HSE06 run on sodium bismuth disulfide (NaBiS₂) (I4₁/amd) finished: calculated bandgap energy = 1.26 eV; vs expt.: NaBiS2 (alloy, Fm-3m): band gap 1.4 eV (nanostructure, optical absorption)
PBE0@PBE run on Nb2SnO6 (P-3m1), at 4 GPa finished: calculated bandgap energy = 2.72 eV; vs expt.: Nb2SnO6 (C2/c) at ambient pressure: band gap 2.4 eV
LDA run on Pb₂ZrTaO₆ (lead zirconium tantalum oxide) (P4/mmm), -2.25% isotropic strain within the (001) plane finished: calculated bandgap energy = 0.00 eV
optB88-vdW run on rock salt magnesium monosulfide (Fm3̄m), strained +1.8% in shear between [001] and [110] finished: calculated bandgap energy = 2.74 eV
PBE run on HfTiV2O8 (C222), -0.5% biaxial strain in the (010) plane finished: calculated bandgap energy = 0.00 eV
PBE run on ordered Nb₀.₅Ta₀.₅ (P4/mmm), in the ZrTa lattice finished: calculated bandgap energy = 0.00 eV
HSE06@PBE run on LaBiAl2O6 (P4/mmm) finished: calculated bandgap energy = 4.34 eV
HSE06 run on ordered Sc₀.₅Al₀.₅N (P4/mmm) finished: calculated bandgap energy = 1.83 eV
LDA run on Zn5Sn (R32) finished: calculated bandgap energy = 0.00 eV
PBEsol+U run on La₂CrVO₆ (lanthanum chromium vanadium oxide) (R3̄) (remark: not the ground state) finished: calculated bandgap energy = 0.00 eV
HSE06 run on ordered CdS₀.₈Te₀.₂ (I4̄m2) finished: calculated bandgap energy = 1.44 eV; vs expt.: CdS0.8Te0.2 (alloy): optical gap 2.0 eV (film, direct allowed transition, Tauc plot)
GW (G0W0 from PBE) run on CsGeI₂Br (Pmmm), +1.6% isotropic strain within the (001) plane finished: calculated bandgap energy = 2.29 eV